* trigonal Cd4S3Se (space group P3m1), Cu-for-Cd substitution (site 4 of 4), 1 in 16: GGA-PBE (remark: doubtful) cell spin magnetic moment 0.325 μB, largest single-site spin moment (m_max) 0.110 μB
* D019 Mg3Al: GGA-PBE cell volume per atom 21.0 Å³/atom
* orthorhombic Co-Fe compound CoFe (space group Cmme): DFT-LDA net magnetic moment μ 2.05 Bohr magnetons per atom; vs measured: CoFe (CsCl type (B2), Pm-3m): saturation moment per atom 2.35 μB (atomically ordered)
* monoclinic SrTiO3 (strontium titanium oxide) (space group Pm): HSE03 calculated largest energy gap near the Fermi level 3.189 eV, calculated energy of the lowest unoccupied state relative to the highest occupied state 3.189 eV; vs measured: SrTiO3 (Pm-3m): band gap 3.2 eV (298 K)
* tetragonal Li4OI2 (space group I4/mmm), two-dimensional crystal, 3 layers: PBEsol+D3(BJ) calculated lowest direct band-gap energy E_dir 4.550 eV
* WNbO4 (space group Cmmm), (010) surface, 3.5 Å film: GGA-PBEsol electron work function 5.10 eV
* Ge3SiC (space group Cm): PBE+D3(BJ) (remark: doubtful: it includes the strain energy of another functional's geometry) E_mix (ref. Ge3Si2 and Ge3C2, both Cm) -1.625 meV/atom
* low cristobalite (silicon dioxide), Sb-for-Si substitution, 1 in 8: PBE+D3 (remark: doubtful: it includes the strain energy of another functional's geometry) substitution energy E_sub 6.72 eV
* trigonal H2FeO2 (space group P-3m1), two-dimensional crystal, 3 layers: r²SCAN+rVV10 largest single-site spin moment (m_max) 3.674 μB
* chalcopyrite-type copper indium telluride, (110) slab, 4.3 Å film: GGA-PBE (remark: doubtful: it includes the strain energy of another functional's geometry) surface energy per unit area 0.22 J m⁻²
* CdI2, sheet, under +2.25% of biaxial strain in its plane: HSE06@PBE calculated largest energy gap near the Fermi level 3.465 eV, calculated energy of the lowest unoccupied state relative to the highest occupied state 3.465 eV
* α-silicon nitride: HSE calculated largest energy gap near the Fermi level 6.127 eV, calculated energy of the lowest unoccupied state relative to the highest occupied state 6.127 eV; vs measured: optical gap 5.6 eV (powder, diffuse reflectance edge)
* hexagonal ZrSiC2 (space group P6_3mc), (11-20) slab, 8.2 Å film: GGA-PBEsol E_vac − E_CBM 2.82 eV
* trigonal magnesium mercury zinc sulfide (MgHgZn2S4) (space group P3m1): RPBE calculated largest energy gap near the Fermi level 1.060 eV, calculated energy of the lowest unoccupied state relative to the highest occupied state 1.060 eV
* trigonal Mg3STe2 (space group P3m1), (11-20) slab, 8.7 Å film: r²SCAN (remark: doubtful: it includes the strain energy of another functional's geometry) surface energy per unit area 0.35 J m⁻²
* A15 V3Ga (space group Pm-3n): GGA-PBE lattice parameter a 4.798 Å, D_calc 6.691 g/cc, nearest-neighbor distance averaged over all atoms 2.470 Å, average bond length from V to its 14 closest atoms 2.788 Å; vs measured: a = 4.816 Å (A15), density 6.6 g/cm³ (A15 (Cr3Si type))
* hexagonal ZrS (zirconium monosulfide) (space group P6_3/mmc), (10-10) slab, 11.6 Å film: DFT-LDA (remark: doubtful: it includes the strain energy of another functional's geometry) surface energy per unit area 1.50 J m⁻²
* triclinic Mg4SnGeSi2N8 (space group P1): GGA-PBEsol harmonic mean of the directional hole effective masses 1.690 m₀, G_VRH 84.28 GPa, polycrystalline Young's modulus (Hill) 214.4 GPa, highest zone-center phonon frequency of the computed cell 844.0 1/cm, E_mix (ref. Mg2GeSiN4 and Mg2SnSiN4, both Pc) 0.717 meV/atom
* VNbO4 (space group Imm2), (100) surface, 3.9 Å film: SevenNet-l3i5 (machine-learned potential) surface energy per unit area 0.41 J m⁻²
* HfZrSn2S8 (space group Pm), sheet, 2 layers: r²SCAN+D3(BJ) nearest-neighbor distance averaged over all atoms 2.539 Å, geometric thickness (center to center of the outermost atoms) 8.968 Å, mean spacing of neighbouring layers 5.952 Å
* Sc2In2AlGaN6 (space group Pmm2), Hg substituting for In (site 2 of 2), 1 in 4: GGA-PBE substitution energy E_sub 3.21 eV
* HfSnS4 (space group Imma), (110) surface, 10.4 Å film: PBE0@PBE valence band maximum below the vacuum level 7.22 eV
* orthorhombic Fe-Pd compound Fe3Pd (space group Cmmm), (010) slab, 6.3 Å film: GGA-PBE electron work function 4.80 eV
* calcite-type ferric borate, neutral O self-interstitial, 40-atom cell: PW91+U cell spin magnetic moment 0.000 μB, largest single-site spin moment (m_max) 4.247 μB
* cubic Co-Pd compound Co3Pd (space group Pm-3m): GGA-PBEsol Debye temperature (elastic) 478.2 K
* trigonal GaAlNP (space group P3m1), neutral Ga antisite on the N site, 36-atom cell, from the pure elements: GGA-PBEsol defect formation enthalpy ΔH_f 2.85 eV
* monoclinic Ga2AlAs2Sb (space group Cm), (010) slab, 4.2 Å film: HSE06@PBE E_vac − E_CBM 3.42 eV
* monoclinic Ag (elemental silver) (space group C2/m), (100) slab, 8.8 Å film: SCC-DFTB (tight binding) density of states N(E) averaged over approximately E_F ± 0.2 eV 0.375 states/eV per atom
* cubic Li-Cd-Pb compound Li2CdPb (space group Fm-3m), In-for-Cd substitution, 1 in 8: GGA-PBEsol (remark: doubtful) substitution energy E_sub -0.11 eV
* monoclinic Ag-Cu-Sn compound Ag3Cu3Sn2 (space group Pm), In-for-Sn substitution (site 2 of 2), 25% In: r²SCAN (remark: doubtful) density of states N(E) averaged over approximately E_F ± 0.4 eV 0.229 states/eV per atom
* rhombohedral CdHgSeTe (space group R3m), (11-20) slab, 4.5 Å film: RPBE calculated energy band gap 1.87 eV
* orthorhombic Ta2O5 (tantalum(V) oxide) (space group Pmmn), N-for-O substitution (site 2 of 3), 5% N: GGA-PBEsol cell spin magnetic moment 1 μB, largest single-site spin moment (m_max) 0.506 μB